Experiment gives Cs3Sb2Cl9 (orthorhombic beta phase, Pnma) a highest zone-centre phonon of 315 cm⁻¹ (single crystal, 300 K, Raman spectroscopy). r2SCAN meta-GGA predicts that trigonal cesium antimony chloride (P-3m1) (remark: without LO-TO splitting) has a top optical phonon of 300 cm⁻¹.
rev-vdW-DF2 predicts that rhombohedral Te2As2S (R-3m) (under 1 GPa pressure) has a calculated smallest direct gap of 0.401 eV.
HSE06 hybrid DFT gives trigonal Hg2Pt3 (P-3m1) a lowest optical phonon at the zone centre (negative if imaginary) of 30.64 cm⁻¹.
r2SCAN meta-GGA gives orthorhombic CuPt2Ta (Pmmm) a calculated band gap of 0.00 eV.
r2SCAN meta-GGA predicts that full-Heusler AuBa2Sb has a volume of 35.3 Å³ per atom.
r2SCAN meta-GGA gives monoclinic NbCa5O6 (C2/m) (uniaxial strain ε = -1.2% along [100]) a lowest optical phonon at the zone centre (negative if imaginary) of 126.9 cm⁻¹.
HSE06 hybrid DFT predicts that cubic ZnSc3C (Pm-3m) has a lowest optical phonon at the zone centre (negative if imaginary) of 115.4 cm⁻¹.
DFT-LDA gives orthorhombic CaO3 (Aea2) (+0.5% (001) biaxial strain) an energy relative to the unstrained cell of 0.274 meV/atom and a mean in-plane stress, positive in tension of 0.746 GPa.
DFT (PBEsol) gives Sc2AlC (P63/mmc) an energy of formation of -0.47 eV per atom.
HSE06 hybrid DFT predicts that trigonal Al2W5TiC4 (P3m1) (remark: doubtful: it includes the strain energy of another functional's geometry) has an energy of formation of -0.04 eV per atom.
optB88-vdW predicts that trigonal ordered Na0.5Li0.5NbS2 (P-3m1) has a lowest optical phonon at the zone centre (negative if imaginary) of 59.78 cm⁻¹.
r2SCAN meta-GGA gives Rb3SbTe3 (R3m) (on the lattice of Cs3SbTe3) a lowest optical phonon at the zone centre (negative if imaginary) of 37.26 cm⁻¹.
r2SCAN meta-GGA gives LaCuIn2Si (Imm2) an energy of formation of -0.34 eV per atom.
r2SCAN+D4 gives orthorhombic ordered Ga0.25Al0.75Sb0.5As0.5 (Pmm2) an energy of formation of -0.36 eV per atom.
PBEsol+DMFT gives L12 Pd3Cr (uniaxial strain ε = -1.5% along [001]) a largest lasting moment of a d shell in the paramagnet of 4.276 μB and a largest instantaneous moment of a d shell of 4.373 μB.
rigid-ion Morse (force field) gives rutile SnO2 (P42/mnm) (+1% biaxial strain in the (100) plane) an energy relative to the unstrained cell of 2.384 meV/atom and a mean in-plane stress, positive in tension of 3.170 GPa.
r2SCAN meta-GGA gives Mg4TaVAs6 (Cm) a mean distance from the Ta site to its 4 nearest neighbours of 2.463 Å.
EAM (force field) predicts that MoPd3 (R-3m) (+2.25% shear strain between [1-100] and [11-20]) has an energy relative to the unstrained cell of 1.009 meV/atom and a shear stress of 0.932 GPa.
r2SCAN meta-GGA gives cubic RhMgRbH6 (F-43m) a density of 3.494 g/cm³, a mean distance to the nearest neighbour of 1.877 Å, a lattice constant a of 7.464 Å and a mean distance from the Rb site to its 12 nearest neighbours of 2.647 Å.
r2SCAN meta-GGA predicts that tetragonal GaAu2Zr3 (P4/mmm) has a volume of 19.1 Å³ per atom.
r2SCAN meta-GGA gives cubic Al2Y6N (Fm-3m) a shear modulus (Hill average) of 44.69 GPa, a Young's modulus (Hill average) of 109.0 GPa, an elastic constant C11 of 112.6 GPa, an elastic constant C12 of 40.83 GPa, an elastic constant C44 of 51.76 GPa and a Poisson's ratio (Hill average) of 0.220.
DFT (PBEsol) gives cubic Ni4PtZr (F-43m) a volume of 12.5 Å³ per atom.
r2SCAN meta-GGA predicts that orthorhombic HfCdCu2S2Se2 (Fmm2) has a calculated smallest direct gap of 1.418 eV.
DFT-LDA predicts that GaPOS3 (P1) has an energy of formation of -0.97 eV per atom.